PBEsol+D3(BJ) gives zinc silicon nitride (P-6m2) a volume of 11 Å³ per atom.
GFN1-xTB (tight binding) gives body-centered cubic wolfram ((110) biaxial strain, ε = -1%) a volume of 17 Å³ per atom. In experiments on unstrained W (Im-3m), the volume is 15.85 Å³/atom (diffraction).
r2SCAN+rVV10 predicts that Pb2NbZrO6 (Fm-3m) has a volume of 14 Å³ per atom.
DFT (r2SCAN) gives GePbCSn (Pmm2) a volume of 23 Å³ per atom.
DFT (PBE) predicts that ordered TlCl0.8I0.2 (P4/mmm) has a volume of 35 Å³ per atom.
DFT (PBE) predicts that ZrNbTi2Si4 (Pmmm) has a volume of 16 Å³ per atom.
DFT (PBE) predicts that HgIn (R-3m) has a volume of 27 Å³ per atom. In the lab, it shows a volume of 24.34 Å³/atom (diffraction).
BLYP gives Ca2SbNbO6 (P4/mmm) a volume of 15 Å³ per atom.